DFT results

Cd2PI (space group R3m, #160) | DFT (PBEsol) (remark: without LO-TO splitting) | maximum zone-center phonon frequency (no LO-TO splitting) 299 cm-1
TiPt3Si4 (space group Pm, #6), gallium replacing silicon (Ga_Si) (site 2 of 4), on 1 of 16 sublattice sites | DFT (r2SCAN) | N(E) within ~0.4 eV of E_F 0.429 states/eV per atom
(0001)-oriented VGe2 surface (space group P6_222, #180), 10.9 Å thick film | PET-OMat-S (machine-learned potential) | specific surface energy 1.22 J m-2
VSnS4 (space group P2/m, #10), isolated sheet, number of layers: 2 | DFT (LDA) | maximum atom-resolved spin moment 0.564 μ_B
CrNb3S6 (space group P6_322, #182), neutral vacancy on the niobium sublattice (V_Nb) (site 1 of 2), periodic cell with 40 atoms | DFT (r2SCAN) | N(E) within ~0.4 eV of E_F 0.187 states/eV per atom | spin polarization ratio near the Fermi energy 29.90 % | net μ_spin per cell 10.36 μ_B | maximum atom-resolved spin moment 2.660 μ_B
Fe3CoNi8 (space group Pmmm, #47), aluminum replacing nickel (Al_Ni) (site 2 of 5), 6.25% Al doping | vdW-DF-cx | N(E) within ~0.4 eV of E_F 0.862 states/eV per atom | spin polarization ratio near the Fermi energy -51.54 % | net μ_spin per cell 28.13 μ_B | maximum atom-resolved spin moment 2.856 μ_B
Ti3WCN (space group Imm2, #44), neutral interstitial hydrogen (H_i), 30-atom simulation cell, with respect to the elemental phases | DFT (PBE) | defect formation enthalpy ΔH_f -0.46 eV
(11-20)-oriented La3YO6 surface (space group P3m1, #156), 5.8 Å thick film | r²SCANh | valence band maximum below the vacuum level 4.34 eV
W3MoSSe7 (space group P3m1, #156) | GFN1-xTB (tight binding) | computed width of the largest electronic gap close to E_F 1.256 eV | computed energy gap between occupied and unoccupied states 1.256 eV
Ge3Si3N8 (space group Imm2, #44), neutral interstitial oxygen (O_i), periodic cell with 28 atoms | PBE+D3(BJ) | computed width of the largest electronic gap close to E_F 1.072 eV | computed energy gap between occupied and unoccupied states 1.072 eV
(010)-oriented Zr2TiNbN4 surface (space group C2/m, #12), 7.9 Å thick film | PET-MAD-S 1.6 (machine-learned potential) | specific surface energy 2.68 J m-2
rock-salt CdS (space group Fm-3m) | PET-OMAD-S (machine-learned potential) | volume 19.7 Å^3/atom; vs experiment: CdS (F-43m): volume 24.81 Å³/atom (diffraction)
WSnS2Se2 (space group P3m1, #156), neutral vacancy on the selenium sublattice (V_Se) (next to 3 W), 24-atom simulation cell, with respect to the elemental phases | rev-vdW-DF2 | defect formation enthalpy ΔH_f 3.72 eV
(010)-oriented FeB-type YNi surface, 4.1 Å thick film | DFT (PBEsol) (remark: doubtful) | N(E) within ~0.2 eV of E_F 0.504 states/eV per atom
SnSiO4 (space group Cmmm, #65) | DFT (r2SCAN) | highest Γ-point phonon frequency of the simulation cell 858.9 cm-1
coesite (SiO2), phosphorus replacing oxygen (P_O) (site 3 of 5), on 1 of 16 sublattice sites | PBE+D3(BJ) | net μ_spin per cell 1 μ_B | maximum atom-resolved spin moment 0.947 μ_B